Formula & Space group & Case & Method & Result & experiment \\
\hline
Ho4Se & Pbcm & - & a learned potential, on slabs that it relaxed and DFT didn't & area-weighted surface energy of the Wulff shape (MLIP-relaxed slabs, no DFT relaxation) 0.91 J/m^2; Wulff area fraction of the main facet family from slabs relaxed with a machine-learning potential but not with DFT 42 %; Wulff shape flatness (MLIP-relaxed slabs, no DFT relaxation) 1.43; elongation of the Wulff construction from slabs optimized with a machine learning interatomic potential but not with DFT 1.04; ECS sphericity from MLFF-relaxed slabs without DFT relaxation 0.86 & - \\
La6MgAl3AsSe13 & P3 & - & r2SCAN & calculated E_gap 2.07 eV & - \\
Ti13Si3B20 & P-6m2 & - & PBEsol & shear modulus μ 210 GPa; Young's modulus (Y) 483 GPa & - \\
orthorhombic LiMgN & - & - & HSE06 & calculated minimum direct energy gap 3.48 eV & LiMgN (alloy, Fm-3m): band gap 3.2 eV (photoacoustic spectroscopy) \\
YAlGeTe & P-3m1 & - & r2SCAN & ΔEf -0.84 eV per atom & - \\
Gd2O3 & Ia-3 & site: Gd1 & an estimate of Ce³⁺'s light (PBEsol ΔSCF and a learned potential's force constants) & estimated Stokes shift of the Ce³⁺ emission 0.36 eV; estimated bandwidth of each component of the Ce³⁺ emission doublet at room temperature 255 meV & - \\
Sc3Se4 & I4/mmm & - & r2SCAN & ΔEf -1.91 eV per atom & - \\
Ru2B (10-10) & P-6m2 & - & r2SCAN & surface energy σ 2.84 J/m^2 & - \\